Simulation summary

With PBE+D3(BJ), we obtain for ordered BiTe₀.₅Se₀.₅ in P3m1 (+0.5% uniaxial strain along [11-20]) a mean atomic volume of 31.2 A^3/atom.
With SevenNet-0 (machine-learned potential), we obtain for CoHfMn in Imma (remark: not the ground state) a mean atomic volume of 14.0 A^3/atom.
With PBE+D3(BJ), we obtain for Pt₂S₆Sn in P3̄m1 (+1% biaxial strain in the (0001) plane) a mean atomic volume of 19.2 A^3/atom.
With r2SCAN meta-GGA, we obtain for AsIn₄P₂Sb in Pm (+0.75% uniaxial strain along [001]) a mean atomic volume of 28.8 A^3/atom.
Calculations on CuLaNdO₄ in I4mm (-2.4% uniaxial strain along [110]) with MACE-MPA-0 (machine-learned potential) yield a mean atomic volume of 14.1 A^3/atom.
With GGA-PBE, we obtain for Al₂NiRh in P4/mmm a mean atomic volume of 12.9 A^3/atom.
With revPBE, we obtain for F₄PdSr in I4/mcm a mean atomic volume of 16.5 A^3/atom.
Calculations on GeNdSi in Imma (-4.5% biaxial strain in the (001) plane) with PET-OMat-S (machine-learned potential) (remark: doubtful: it relaxed to a cell whose proportions differ from the given one's by over 8%) yield a mean atomic volume of 21.1 A^3/atom.
Calculations on Bi₂GeS₂Te₂ in I4̄m2 (at 2 GPa) with PET-MAD-S 1.6 (machine-learned potential) yield a mean atomic volume of 27.2 A^3/atom.
Calculations on Co₂FeNi₄ in R3̄m with GGA-PBEsol yield a mean atomic volume of 10.5 A^3/atom.
With optB88-vdW, we obtain for CdGeS₂ in I4/mcm (+2.4% biaxial strain in the (001) plane) a mean atomic volume of 27.6 A^3/atom.
Calculations on shandite Ni₃Pb₂S₂ (+2% biaxial strain in the (0001) plane) with GGA-PBEsol yield a mean atomic volume of 17.6 A^3/atom. Measurements on unstrained Ni3Pb2S2 (R-3m) find a volume of 17.51 Å³/atom (diffraction).
Calculations on BaCaO₄V in I4mm (+1.5% biaxial strain in the (100) plane) with PET-OMat-S (machine-learned potential) yield a mean atomic volume of 14.8 A^3/atom.
With r2SCAN meta-GGA, we obtain for CSnZr₂ MAX phase a mean atomic volume of 18.1 A^3/atom.
With rigid-ion Morse (force field), we obtain for Mg4Zn3O7 in R3m a mean atomic volume of 9.3 A^3/atom.
Calculations on AlAs₂In₂P in Cm (at 8 GPa) with MACE-MPA-0+D3(BJ) (machine-learned potential) yield a mean atomic volume of 23.3 A^3/atom.
Calculations on Al₂GaO₆Sc in Pm with GGA-PBEsol yield a mean atomic volume of 10.4 A^3/atom.
With EDIP (force field), we obtain for 2H-carborundum (-1.5% uniaxial strain along [11-20]) a mean atomic volume of 10.3 A^3/atom. As measured, unstrained SiC (P63mc) has a volume of 10.34 Å³/atom (diffraction).
Calculations on C₄ErFe₄ in P4₂/nmc with GGA-PBE yield a mean atomic volume of 9.0 A^3/atom.
With PBE+D3(BJ), we obtain for AlSe₄Ta in P6̄m2 (at 1 GPa) a mean atomic volume of 20.4 A^3/atom.
Calculations on ordered PtGe₀.₂₅Si₀.₇₅ in Pm (-3.6% biaxial strain in the (100) plane) with r2SCAN meta-GGA yield a mean atomic volume of 15.0 A^3/atom.
With GGA-PBE, we obtain for CaO₂OsSe in P4/mmm (at 12 GPa) a mean atomic volume of 15.1 A^3/atom.
With GGA-PBEsol, we obtain for AgAu₅ in P2/m (+1.2% biaxial strain in the (001) plane) a mean atomic volume of 17.2 A^3/atom.
Calculations on Co₃ErGa₂ in P6/mmm with GGA-PBE yield a mean atomic volume of 14.7 A^3/atom.